Computed values

orthorhombic ordered InAs0.625Sb0.375 (Pmm2, No. 25), ordered, space group Pmm2, 54% unlike pairs by PET-OMat-S (machine-learned potential) (remark: without LO-TO splitting) => top optical phonon 199 cm-1
SrHfSb2Se2 (P4mm), on the lattice of SrHfSb2Te2 by r2SCAN meta-GGA (remark: without LO-TO splitting) => top optical phonon 170 cm-1
orthorhombic zinc silicon nitride (Pna2_1, No. 33), (010) plane strained biaxially by +2%, remaining dimensions unchanged by DFT (PBE) (remark: without LO-TO splitting) => top optical phonon 870 cm-1
orthorhombic Cd2NbC2 (Imm2, No. 44) by PET-OMat-S (machine-learned potential) (remark: without LO-TO splitting) => top optical phonon 659 cm-1
orthorhombic TlGaPAs (Pmm2, No. 25), +2% [001] uniaxial strain by r2SCAN+D3(BJ) (remark: without LO-TO splitting) => top optical phonon 325 cm-1
BN, sheet by r2SCAN meta-GGA (remark: without LO-TO splitting) => top optical phonon 1371 cm-1
monoclinic ordered W0.5Mo0.5N (C2/m, No. 12) by PET-MAD-S 1.6 (machine-learned potential) (remark: without LO-TO splitting) => top optical phonon 634 cm-1
hexagonal PdTiN2 (P6_3/mmc, No. 194) by SevenNet-l3i5 (machine-learned potential) (remark: doubtful: it relaxed to a cell whose proportions differ from the given one's by over 8%; without LO-TO splitting) => top optical phonon 788 cm-1
Lu2TaNbO8 (P2) by MACE-MPA-0+D3(BJ) (machine-learned potential) (remark: without LO-TO splitting) => top optical phonon 785 cm-1
B1 lithium chloride, -0.8% [001] uniaxial strain by DFT (PBEsol) (remark: without LO-TO splitting) => top optical phonon 228 cm-1; vs experiment: LiCl (Fm-3m): highest zone-centre phonon 201 cm⁻¹ (film, far-infrared transmission)
hexagonal ZrWS4 (P-6m2, No. 187) by GFN1-xTB (tight binding) (remark: doubtful: it relaxed to a cell whose proportions differ from the given one's by over 8%; without LO-TO splitting) => top optical phonon 389 cm-1
HfSSe, nanosheet by CHGNet 0.3.0 (machine-learned potential) (remark: without LO-TO splitting) => top optical phonon 271 cm-1